Computed values

* La3In5O12 (Ia-3d): DFT (r2SCAN) bulk elastic modulus 131 GPa
* (0001) epsilon-Hf$_3$N$_2$ surface, slab: large: RPBE H adsorption energy (RPBE) -1.19 eV
* TiW2Re (F-43m): DFT (r2SCAN) ρ 16.20 g/cc, energy above the convex hull of competing phases 36 meV atom⁻¹, cohesive energy of the solid 7.28 eV per atom, density of states at the Fermi level 0.43 per eV per atom
* cinnabar-type HgTe: DFT (r2SCAN) G 10 GPa, tensile modulus 23 GPa; vs observed: HgTe (F-43m): shear modulus 14.7 GPa, Young's modulus 39.4 GPa (290 K, Hill average from single-crystal stiffnesses)
* CaZnO$_2$ (Pnma, no. 62): DFT (r2SCAN) ε$_{elec}$ from r2SCAN 4.03
* Nb$_3$VSe$_6$ (P6$_3$22, no. 182): DFT (r2SCAN) (remark: the magnetic order is undecided) maximum magnetic moment on an individual atom 1.97 μB, μ_0M_s 0.12 T, absolute spin polarisation at the Fermi level 66 %, energy gain of the FM state over the most stable alternative spin configuration 1 meV per magnetic atom
* Ca$_3$Si$_2$P$_4$ (P2$_1$/c, no. 14): DFT (r2SCAN) net magnetic moment μ 0.00 μB/atom
* CaAl$_2$O$_4$ (P2$_1$, no. 4): DFT (r2SCAN) calculated min. direct gap 5.10 eV